1. CuEuFTe in #129: r2SCAN+rVV10 formation energy -2.08 eV atom⁻¹
2. AuGd$_{3}$O$_{6}$ in #2: DFT (PBE) calculated band gap 1.76 eV
3. AuBr$_{3}$Ce$_{4}$N$_{4}$ in #99: r2SCAN meta-GGA shear modulus of elasticity 29 GPa, Young's modulus of elasticity 71 GPa
4. Na$_{2}$Se$_{4}$TlV in #121: r2SCAN+rVV10 calculated density 4.98 g cm⁻³, atomization energy per atom 3.47 eV atom⁻¹
5. KMgP in P4/nmm: r2SCANh mean atomic volume 24.9 Å3/atom
6. Fe$_{3}$MnSc$_{2}$ in #194: r2SCAN meta-GGA magnetic moment 0.00 Bohr magnetons per atom
7. Br$_{6}$TiTl$_{2}$ in #87: r2SCAN+rVV10 formation energy -1.21 eV atom⁻¹
8. CuH$_{2}$Ti$_{2}$ in #139: PBEsol+DMFT at 600 K with a fixed double counting, paramagnetic DMFT quasiparticle mass enhancement m*/m$_{b}$ 1.2, coefficient of the T-linear electronic heat capacity per formula unit in DMFT 12.2 mJ/(mol K²), largest instantaneous local magnetic moment along one axis from DMFT 1.67 Bohr magnetons, maximum persistent local moment μ$_{loc}$ (one Cartesian component, paramagnetic DMFT) 0.2 Bohr magnetons
9. F$_{2}$LiO$_{4}$PV in #2: r2SCAN+U mean atomic volume 14.4 Å3/atom
10. InCrO3 in R-3, start: HSE06: DFT (HSE06) bandgap of the HSE06 calculation used as input to G0W0 3.48 eV
11. KMnSb in #129: DFT (PBE) largest local moment 3.90 Bohr magnetons, spontaneous magnetization 0.00 T, energy of the lowest non-ferromagnetic order relative to the ferromagnetic state -347 meV per magnetic atom; vs observed: ordered moment = 4 μB (for Mn, give or take 0.1, at 11 K, by neutron diffraction, on a powder)
12. CrGaO$_{3}$ in #161: r2SCAN+U mean atomic volume 9.7 Å3/atom
13. Ag$_{3}$Rb$_{3}$Sb$_{2}$ in #166: r2SCAN meta-GGA mean atomic volume 34.0 Å3/atom
14. BrC$_{4}$La$_{3}$N$_{8}$ in #11: r2SCAN+rVV10 bulk elastic modulus 88 GPa
15. FeGe$_{2}$Li$_{3}$Y$_{3}$ in #189: DFT (PBE) calculated density 4.38 g cm⁻³, E$_{compound}$ − E$_{competing}$ phases 176 meV atom⁻¹, atomization energy per atom 3.64 eV atom⁻¹, DOS(E$_{F}$) 0.73 per eV per atom
16. Cl$_{4}$NaY in #10: r2SCAN+rVV10 calculated density 2.63 g cm⁻³, E$_{compound}$ − E$_{competing}$ phases 21 meV atom⁻¹, atomization energy per atom 4.29 eV atom⁻¹